Calculated properties

Crystal & Symmetry & System & Theory & Remark & Result & expt. \\
\hline
Cd$_{2}$GeSe$_{4}$(101) surface & I$\bar{4}$2m & 5.2 Å thick layer & r2SCAN & - & E$_{vac}$ − E$_{CBM}$ 3.71 eV & - \\
Sr2CaMgCu4P4 & C2/m & - & PET-OMAD-S (machine-learned potential) & - & ΔH$_{f}$ -0.76 eV atom⁻¹ & - \\
NbMoW$_{2}$ & Imm2 & - & PBEsol & - & DOS near E$_{F}$ (about ±0.4 eV) 0.449 states/eV per atom; isotropic shear modulus μ (Hill approximation) 124.1 GPa; E$_{Hill}$ 323.8 GPa; frequency of the highest optical mode at Γ in the computed cell 266.0 cm-1; formation energy referenced to the Immm phases of NbMo$_{3}$ and NbW$_{3}$ 9.262 meV per atom; ν (Hill average) 0.304 & - \\
Sr$_{3}$Mg$_{2}$Cu$_{2}$As$_{4}$ & P$\bar{3}$m1 & - & PBEsol & - & ΔH$_{f}$ -0.87 eV atom⁻¹ & - \\
FeAuZn(001) surface & P4/nmm & 9.5 Å thick layer & HSE12s & - & calculated band gap 0.00 eV & - \\
Sc$_{3}$Ge$_{4}$ & Cmcm & neutral Ge-site vacancy (next to 3 Ge and 6 Sc), 42-atom simulation cell, Sc-rich chemical potentials & PBEsol & - & ΔE$_{f}$ 0.31 eV & - \\
Tl$_{3}$InCu$_{2}$Cl$_{4}$Br$_{4}$ & Amm2 & - & PET-OMAD-S (machine-learned potential) & doubtful: the cell and its end members may not have kept one structure & formation energy referenced to the I4/mmm phases of Tl$_{2}$CuCl$_{2}$Br$_{2}$ and In$_{2}$CuCl$_{2}$Br$_{2}$ -1.749 meV per atom & - \\
LiAlTe2 & I-42d & (110) surface, 11.2 Å film & HISS & - & calculated min. direct gap 3.218 eV & - \\
Pt3Cu5 & R-3m & neutral Pt-on-Cu antisite (site 1 of 3), 32-atom cell, Cu-rich & HSE06 & doubtful: it includes the strain energy of another functional's geometry & ΔE$_{f}$ 0.58 eV & - \\
Li2GeF6 & P42/mnm & Pb substituting for Li, 1 in 8 & r2SCAN & - & a-axis length 4.805 Å; c 9.326 Å; mean dopant-site bond length (CN = 6) 2.469 Å; relative change in volume per atom 17.61 % & - \\
BaCu$_{2}$Se$_{2}$ & Pnma & - & HSE06 & - & V/N 22.0 A^3/atom & volume 21.78 Å³/atom (diffraction) \\
SrZn3Sb3 & R-3 & Ga substituting for Sb, 1 in 12 & r2SCAN & - & DOS near E$_{F}$ (about ±0.4 eV) 0.272 states/eV per atom & - \\